Simulation summary

## Cs3TeO4F (P-43m), (111)-plane biaxial strain: +1.5%
PBEsol results
volume: 26.1 Å³/atom

## Sc3Ir2Ag (P4/mmm)
MS-PBEl results
volume: 17.8 Å³/atom

## Cu3AgIn (Cm), external pressure of 5 GPa
LDA results
volume: 13.5 Å³/atom

## rock salt indium monotelluride, (111)-plane biaxial strain: +2.4%
TM results
volume: 29.5 Å³/atom
experiment: unstrained InTe (Fm-3m): volume = 29.22 Å³/atom (diffraction)

## W2Cu3Zn (P4/mmm)
r2SCAN results
volume: 13.3 Å³/atom

## γ-TiAl (P4/mmm), -3% uniaxial strain along [001]
PBEsol results
volume: 15.6 Å³/atom

## PdSn (P63/mmc)
SCAN results
volume: 19.9 Å³/atom
experiment: PdSn (Pnma): volume = 18.74 Å³/atom (diffraction)

## TlCl (thallous chloride) (Cmcm)
r2SCAN+rVV10 results
volume: 29.4 Å³/atom
experiment: TlCl (Pm-3m): volume = 29.68 Å³/atom (diffraction)

## BaIrPdO6 (P312), (0001)-plane biaxial strain: -2.4%
HSE06 results
volume: 14.6 Å³/atom

## LuGeBi (Cmcm)
HSE06 results
volume: 24.6 Å³/atom

## Cs2PbCl3I (I4mm)
PBEsol results
volume: 40.8 Å³/atom

## Ca2PF (Pmmn), (001)-plane biaxial strain: +3%
MACE-MPA-0 (machine-learned potential) results
volume: 22.2 Å³/atom